Computed values

a BiAlO3(100) slab in No. 12 (slab thickness = 11.8 Å) was studied in HSE06@PBE, where its theoretical smallest direct gap equals 3.782 eV. Within HSE06, the (110) surface of KHS in P21/m (9.5 Å film) is found to have a theoretical smallest direct gap of 4.235 eV. Within HSE06, a 2D sheet of Ge4H (Cl substitution at the outermost H sites) is found to have a theoretical smallest direct gap of 0.859 eV. an ordered HgSe0.2Te0.8(010) slab in No. 8 (slab thickness = 9.1 Å) was studied in HSEsol, where its theoretical smallest direct gap equals 1.217 eV. a C40 chromium disilicide(0001) slab (slab thickness = 10.5 Å) was studied in HSE06, where its theoretical smallest direct gap equals 0.452 eV. When bulk CrSi2 (P6222) is measured, the smallest direct gap is 0.67 eV (optical absorption). ordered PbSe0.8Te0.2 in No. 12 was studied in r²SCAN, where its theoretical smallest direct gap equals 0.659 eV. a Ga3B2As4Sb(11-20) slab in No. 160 (slab thickness = 7.7 Å) was studied in GGA-PBE, where its theoretical smallest direct gap equals 0.970 eV. Within HSE06@PBE, monoclinic hafnium dioxide is found to have a theoretical smallest direct gap of 5.931 eV. As measured, it has a smallest direct gap of 5.61 eV (monoclinic, powder, 300 K, diffuse reflectance). A 2D sheet of ScSbSe2Te in No. 160 (thickness 1 layer) was studied in LDA, where its theoretical smallest direct gap equals 1.363 eV. The (110) surface of HfSiO4 in F-43m (8.7 Å film) was studied in HSE06@PBE, where its theoretical smallest direct gap equals 2.438 eV. A (11-20) thin film of ordered Mg0.5Zn0.5Se (~8 Å thick, outermost Se replaced by O) was studied in HSE06@PBE, where its theoretical smallest direct gap equals 3.231 eV. A 2D sheet of stannous oxide (SnO) in No. 31 (2-layer-thick film) was studied in rev-vdW-DF2, where its theoretical smallest direct gap equals 2.473 eV. In experiments on bulk SnO (P4/nmm), the smallest direct gap is 2.5 eV. Within HSE06@PBE, the (001) surface of BiAsO4 in I41/a (5.9 Å film) is found to have a theoretical smallest direct gap of 4.124 eV. a PbCdSeTe(11-20) slab in No. 160 (slab thickness = 4.4 Å) was studied in HSE06@PBE, where its theoretical smallest direct gap equals 2.832 eV. Within HSE06@PBE, the (11-20) surface of GeSi3 in R3m (15.5 Å film, hydrogen-capped) is found to have a theoretical smallest direct gap of 1.437 eV. ordered Sn0.5Ge0.5Se in No. 26 was studied in HSE06@PBE, where its theoretical smallest direct gap equals 1.201 eV. Within PBE0@PBE, 10H-lead diiodide is found to have a theoretical smallest direct gap of 3.537 eV. In the lab, PbI2 (hexagonal, P-3m1) shows a band gap of 2.32 eV (298 K). Within HSE06@PBE, a Na2LiF3(10-10) slab in No. 164 (slab thickness = 8.2 Å) is found to have a theoretical smallest direct gap of 7.289 eV. Within GGA-PBE, a corundum-type indium sesquioxide(10-11) slab (slab thickness = 6.9 Å) is found to have a theoretical smallest direct gap of 1.617 eV. Experiment gives bulk In2O3 (Ia-3) an optical gap of 3.7 eV. Within HSE06@PBE, a 2D sheet of ordered Hf0.5Zr0.5O2 in No. 12 (thickness 1 layer) is found to have a theoretical smallest direct gap of 6.597 eV. Within LDA, BiSb3Se6 in No. 8 (remark: doubtful: the gap is so narrow that the bands may be crossed or inverted) is found to have a theoretical smallest direct gap of 0.037 eV. a HfSiC2(11-20) slab in No. 160 (slab thickness = 8.3 Å) was studied in HSE06@PBE, where its theoretical smallest direct gap equals 1.570 eV. an ordered Cd0.5Hg0.5Te(110) slab in No. 26 (slab thickness = 8.0 Å) was studied in HSE06, where its theoretical smallest direct gap equals 1.685 eV. Within HSE06+D3(BJ), trigonal tellurium in No. 152 is found to have a theoretical smallest direct gap of 0.625 eV. Measurements on it find a band gap of 0.33 eV.